| Compound | Space group | System | Method | Remark | Result | observed |
|---|---|---|---|---|---|---|
| ZrS2 | Cmc21 | - | DD-RSH-CAM | - | theoretical band gap 1.91 eV | ZrS2 (1T octahedral layered, P-3m1): band gap = 1.68 eV |
| rhombohedral CdMg3Te3S | R3m | - | r²SCAN | - | energy of formation -1.03 eV per atom | - |
| NiFe5 | P2/m | - | HSE | - | density of states within about 0.2 eV of the Fermi level 0.378 states/eV per atom; spin polarisation near the Fermi level -46.23 %; largest spin moment on one atom 3.199 μB | - |
| rhombohedral NbY6O12 | R-3 | - | MACE-MPA-0 (machine-learned potential) | without LO-TO splitting | top optical phonon 708 cm⁻¹ | - |
| MgRu2Ge2 | I4/mmm | - | HISS | - | volume 16.6 Å³ per atom | - |
| InGa3PSb3 | P3m1 | on the lattice of InGa3PAs3 | r²SCAN | - | density of states within about 0.2 eV of the Fermi level 0.114 states/eV per atom | - |
| orthorhombic Zn2CdS2Se | C222 | +0.5% biaxial strain in the (001) plane | GGA-PBEsol | - | volume 19.8 Å³ per atom | - |
| AlN | Fm-3m | +2.4% biaxial strain in the (001) plane, other dimensions held | r²SCAN | - | energy relative to the unstrained cell 17.34 meV/atom; mean in-plane stress, positive in tension 13.54 GPa | - |
| orthorhombic SnCa2Te3 | Immm | - | DFT-LDA | - | volume 30.7 Å³ per atom | - |
| orthorhombic CdP2 | - | - | PBEsol+D3 | - | theoretical band gap 1.41 eV | CdP2 (phase not stated): band gap = 2.02 eV |
| In4AsN2P | Cm | - | HSE | - | energy of mixing from In4N3P and In4As3P in the Cm structure 100.3 meV/atom | - |
| orthorhombic MoSi | Cmcm | - | DFT-LDA | - | density of states within about 0.2 eV of the Fermi level 0.538 states/eV per atom; mean Fermi velocity 3.369 10⁵ m/s | - |
| tetragonal RuNb | P4/nmm | - | LAK | - | volume 16.7 Å³ per atom | RuNb (P4/mmm): volume = 15.88 Å³/atom (diffraction) |
| In2GaN2As | P3m1 | - | r²SCAN | - | energy of formation -0.15 eV per atom | - |
| orthorhombic In2SrO4 | Ama2 | - | r²SCAN | - | density 5.161 g/cm³; mean distance to the nearest neighbour 2.094 Å; lattice constant a 8.930 Å; lattice constant b 9.369 Å; lattice constant c 5.865 Å; mean distance from the In site to its 4 nearest neighbours 2.054 Å | - |
| tetragonal CuCeOSe | P4/nmm | - | MACE-MPA-0 (machine-learned potential) | without LO-TO splitting | top optical phonon 364 cm⁻¹ | - |
| monoclinic Sn2CdIBr5 | Cm | - | HSE | - | theoretical band gap 2.93 eV | - |
| tetragonal MgSrO2 | P4/mmm | - | r²SCAN | - | energy of formation -2.58 eV per atom | - |
| monoclinic Sn2PbMgTe4 | P2/m | +3% biaxial strain in the (001) plane | PET-MAD-S 1.6 (machine-learned potential) | - | lowest optical phonon at the zone centre (negative if imaginary) -28.50 cm⁻¹ | - |
| tetragonal Ga4Re3MnSi4 | I4mm | +3% uniaxial strain along [110], other dimensions held | HSE | - | theoretical smallest direct gap 1.014 eV | - |
| MgSc2Pd3 | P4/mmm | at 10 GPa | AM05 | - | theoretical band gap 0.00 eV | - |
| cubic RhTiP | F-43m | - | MS2 | - | energy of formation -0.90 eV per atom | - |
| tetragonal YLa2Mg | I-4m2 | - | r2SCAN+SOC | doubtful: the average over energy may be far from the value at the Fermi level itself, and can even change the other way | density of states within about 0.2 eV of the Fermi level 1.394 states/eV per atom | - |
| tetragonal IrSc2Mg | P4/mmm | on the lattice of MgSc2Ni | HSE03+SOC | - | density of states within about 0.2 eV of the Fermi level 0.537 states/eV per atom | - |